DFT results

Task: estimate the HSEsol result for cubic PTO.
Answer: theoretical E_g^dir 2.615 eV

Task: estimate the DFT (PBEsol) result for triclinic PbGe5Si10 (P1).
Answer: mean atomic volume 21.8 Å³/atom

Task: estimate the MACE-MPA-0 (machine-learned potential) result for monoclinic VZr4HfN6 (Pm).
Answer: min. optical phonon freq. at Γ (imag. as negative) 81.31 cm⁻¹

Q: What does DFT (LDA) give for trigonal PtCoRuSi6 (P3m1)?
A: The density of states within about 0.2 eV of the Fermi energy is 0.352 states/eV per atom.

Task: estimate the HSE06@PBE result for trigonal W2SSeTe2 (P3m1).
Answer: theoretical E_g^dir 1.493 eV

Q: What does DFT (r2SCAN) give for B3 aluminum phosphide (uniaxial strain ε = +3.6% along [110])?
A: The min. optical phonon freq. at Γ (imag. as negative) is 422.5 cm⁻¹.

Q: What does revPBE give for rhombohedral NbAlCr2Se6 (R3) (+1.5% (0001) biaxial strain)?
A: The density of states within about 0.2 eV of the Fermi energy is 0.285 states/eV per atom, the spin polarization around the Fermi energy is -78.56 % and the largest local magnetic moment (spin contribution) is 2.575 μB.

Task: estimate the DFT (PBE) result for BaLaRu2O6 (Fm-3m).
Answer: mean atomic volume 12.9 Å³/atom

Q: What does DFT (PBEsol) give for rhombohedral Sb (R-3m) (+2% uniaxial strain along [11-20])?
A: The elastic strain energy is 2.232 meV per atom and the axial stress under uniaxial loading (tensile positive) is 1.262 GPa.

Task: estimate the DFT (PBE) result for orthorhombic SnCoEr (Pnma).
Answer: mean atomic volume 20.0 Å³/atom
As measured, SnCoEr (Pnma) has a volume of 19.81 Å³/atom (diffraction).

Q: What does DFT (PBE) give for orthorhombic AlNiPtAs (Pmn21) (+1.5% (001) biaxial strain, out-of-plane dimension fixed)?
A: The density of states within about 0.2 eV of the Fermi energy is 0.334 states/eV per atom, the elastic strain energy is 6.412 meV per atom and the average in-plane stress (tensile positive) is 4.362 GPa.

Task: estimate the DFT (PBEsol) result for Ga3AlP4 (P-4m2) (remark: without LO-TO splitting).
Answer: ω_max(Γ) 451 cm⁻¹

Q: What does DFT (PBEsol) give for trigonal CaMg2PBi (P3m1) (+1.2% (11-20) biaxial strain)?
A: The strain perpendicular to the (11-20) plane is -0.823 %.

Q: What does DFT (PBE) give for hexagonal YCs2AsSe (P-6m2)?
A: The formation energy is -0.69 eV atom⁻¹.

Q: What does DFT (LDA) give for rhombohedral Sc2Cl3Br3 (R3)?
A: The formation energy is -2.23 eV atom⁻¹.

Q: What does WC give for orthorhombic B3NAs2 (Imm2) (remark: doubtful: the gap is so narrow that the bands may be inverted)?
A: The hole effective mass (harmonic mean over directions) is 0.252 m_e.